Computed values

formula & space group & system & functional & remark & result & experiment \\
\hline
AlSc2N3 & P-3m1 & (10-10) slab, 10.8 Å film & PBE & - & electron affinity (EA) 2.98 eV & - \\
ordered PbTe0.5Se0.5 & - & two-dimensional crystal & r²SCAN & doubtful: it includes the strain energy of another functional's geometry & alloy formation energy referenced to the corresponding PbSe and PbTe sheets 25.12 meV atom⁻¹ & - \\
ordered GeS0.5Se0.5 & P2_1/m & two-dimensional crystal, 1 layer & rev-vdW-DF2 & - & VBM depth below vacuum 4.81 eV & GeS0.5Se0.5 (alloy, Pnma): ionisation energy = 5.6 eV (XPS) \\
CoRuSi2 & P4/mmm & - & MACE-MPA-0 (machine-learned potential) & - & G_VRH 88.17 GPa; Young's modulus E in the Hill approximation 238.0 GPa; C11 392.5 GPa; C12 190.6 GPa; C13 195.4 GPa; C33 429.4 GPa & - \\
tantalum monoarsenide (TaAs) & I4_1md & neutral Ta-on-As antisite, 36-atom cell, As-rich & PET-OMat-S+D3(BJ) (machine-learned potential) & - & E_form 5.42 eV & - \\
rutile-type chromium(IV) oxide & - & (100) slab, 6.6 Å film & LDA & - & vacuum work function 6.27 eV & - \\
beta-Sn3N4 & P63/m & - & PET-OMAD-S (machine-learned potential) & - & formation energy 0.20 eV/atom & - \\
bixbyite lanthanum(III) oxide & - & Y atom occupying a La lattice site (site 2 of 2), 1 in 16 & PBEsol & - & substitution energy E_sub -0.27 eV & - \\
Sr2SbVO6 & Amm2 & - & PET-OMat-S (machine-learned potential) & - & V/N 16.2 Å³/atom & - \\
ordered Mg0.5Zn0.5O & P3m1 & - & r²SCAN & - & unit-cell edge length a 2.998 Å; lattice parameter c 14.65 Å & - \\
icosahedral boron arsenide (B6As) & - & Si atom occupying a B lattice site (next to 6 B), 1 in 24 & PBE+D3(BJ) & doubtful: it includes the strain energy of another functional's geometry & substitution energy E_sub 2.15 eV & - \\
alumotantite (aluminium tantalate) & - & (010) slab, 16.9 Å film & PBE & - & VBM depth below vacuum 6.95 eV & - \\
InGaAs2 & P3m1 & neutral As vacancy (next to 4 In), 32-atom cell & HSEsol & doubtful: the moment doesn't fit the electron count, so bands are partly filled on this k-mesh & calculated largest eigenvalue gap in the neighborhood of the Fermi level 0.288 eV; calculated energy gap between occupied and unoccupied states 0.000 eV; net magnetic moment of the simulation cell (spin only) 0.506 μ_B; largest local magnetic moment (spin contribution) 0.057 μ_B & undoped Ga0.5In0.5As (alloy, F-43m): band gap = 0.81 eV \\
rucklidgeite (PbBi2Te4) & R-3m & neutral Pb-on-Te antisite (3-fold site), 28-atom cell & rVV10 & - & mean radial displacement of the defect's first coordination shell (positive outward) -0.070 Å; maximum displacement of a host atom from its unrelaxed position 0.119 Å & - \\
MgAl2H8 & P-3m1 & - & LDA & - & calculated smallest valence-to-conduction band gap at the same k-point 4.604 eV & - \\
PtRu2Pd3Si3 & Amm2 & - & vdW-DF-C09 & - & DOS near EF (about ±0.4 eV) 0.588 states/eV per atom & - \\